First-principles data

crystal & space group & system & method & compression modulus [GPa] & measured \\
\hline
SmCe & P4/mmm & - & PET-OMat-S (machine-learned potential) & 29 & - \\
tetragonal TiSF2 & P4/mmm, #123 & - & AM05 & 98 & - \\
Sn3Si3CGe5 & P3m1 & - & PET-OMat-S (machine-learned potential) & 61 & - \\
trigonal In2GaP2As & P3m1, #156 & on the lattice of In2GaP2Sb & PET-MAD-S 1.6 (machine-learned potential) & 48 & - \\
rhombohedral In4GaP2Sb3 & R3m, #160 & - & PBE+D3(BJ) & 51 & - \\
trigonal Al4TeSe2S & P3m1, #156 & - & PBE+D3(BJ) & 30 & - \\
Ba3ZrSn2O9 & P-3m1 & - & DFT-PBEsol & 156 & - \\
monoclinic Fe4PtNi3 & C2/m, #12 & - & EAM (force field) & 154 & - \\
monoclinic NiCd2Al & Pm, #6 & - & MACE-MPA-0 (machine-learned potential) & 55 & - \\
orthorhombic MoNbCrN3 & Imm2, #44 & - & SevenNet-0 (machine-learned potential) & 258 & - \\
gamma-TiAl & P4/mmm, #123 & on the lattice of TiGa & DFT (r2SCAN) & 140 & unstrained TiAl (γ, P4/mmm): bulk modulus 110 GPa (298 K) \\
tetragonal PdRu & P4/mmm, #123 & - & PET-OMat-S (machine-learned potential) & 223 & - \\
MnFePt & Fmm2 & - & MACE-MPA-0 (machine-learned potential) & 125 & - \\
tetragonal Li4CaSe2I2 & P4/mmm, #123 & - & DFT-PBEsol & 25 & - \\
zinc-blende CdTe & F-43m & - & DFT-PBE & 35 & bulk modulus 42 GPa (zincblende) \\
α-PbO2-type ZnF2 & - & - & CHGNet 0.3.0 (machine-learned potential) & 93 & ZnF2 (P42/mnm): bulk modulus 105.2 GPa (adiabatic) \\
InGa5Al2P8 & Cm & - & PET-MAD-S 1.6 (machine-learned potential) & 78 & - \\
orthorhombic CuGaZn & Pmmm, #47 & - & PET-OMAD-S (machine-learned potential) & 89 & - \\
cubic SrZrO3 & - & - & rigid-ion Morse (force field) & 182 & SrZrO3 (Pnma): bulk modulus 157 GPa (powder, quoted from McKnight et al. and Knight and Bull) \\
PtNiRuSi6 & Imm2 & - & PET-OMat-S (machine-learned potential) & 152 & - \\
tetragonal Co4NiSi10 & I4/m, #87 & - & PET-OMat-S (machine-learned potential) & 163 & - \\
InGaSb2 & P3m1 & - & DFT (LDA) & 50 & - \\
Hg6S5Se & P3m1 & - & PET-MAD-S 1.6 (machine-learned potential) & 53 & - \\
cubic Nb & Im-3m, #229 & - & DFT (r2SCAN) & 174 & bulk modulus 170.2 GPa (bcc) \\